DFT results

Experiment gives TlI (Pm-3m) a volume of 36.99 Å³/atom (diffraction). Calculations on TlI in Fm-3m with DFT (PBE) yield an atomic volume of 45 Å³/atom.
Calculations on a sheet of Sn3S5Se with DFT (PBEsol) yield a theoretical maximum bandgap in the neighbourhood of the Fermi energy of 1.370 eV and a theoretical energy gap between occupied and unoccupied states of 1.370 eV.
Calculations on a (010) film of Pd3P (about 7 Å thick, with Au for the outermost Pd) with DFT (PBE) yield a DOS within ~0.2 eV of E_F of 0.382 states/eV per atom.
With DFT (PBE), we obtain for monoclinic ordered In0.375Ga0.625P0.75As0.125Sb0.125 in Cm, No. 8 a mixing enthalpy with respect to Cm In8P6AsSb and Cm Ga8P6AsSb of 20.28 meV atom⁻¹.
In the lab, bulk Si (phase not stated) shows a smallest direct gap of 3.4 eV (4 K). Calculations on the (11-20) surface of R8 Si (16.5 Å film, hydrogen-capped) with HSE06 hybrid DFT yield a theoretical E_g^dir of 0.901 eV.
With MACE-MPA-0 (machine-learned potential), we obtain for S substituting for N in In4NPAs2 in P1 (1 in 4) a ΔE_sub of -1.9 eV.
Calculations on monoclinic ordered GaSe0.5S0.5 in Cm, No. 8 with r²SCAN+D3(BJ) yield an atomic volume of 23 Å³/atom.
Calculations on a sheet of rhombohedral Bi2Se3 in R-3m (1 layer) with HSE06 hybrid DFT yield a valence band maximum below the vacuum level of 6.4 eV.
With PET-OMat-S (machine-learned potential), we obtain for the (0 0 1) surface of scheelite ZrGeO4 (10.7 Å film) a surface energy σ of 0.8 J/m2.
With DFT (PBEsol), we obtain for the (11-20) surface of trigonal FeLiSSe in P3m1, No. 156 (8.8 Å film) (remark: doubtful) a workfunction of 4.2 eV.
With WC, we obtain for orthorhombic TiSiO4 in Pmc21, No. 26 (remark: doubtful: it includes the strain energy of another functional's geometry) a ΔH_f of -2.9 eV/atom.
Calculations on NaLiTa2O6 in R3 with MACE-MPA-0 (machine-learned potential) yield an atomic volume of 12 Å³/atom.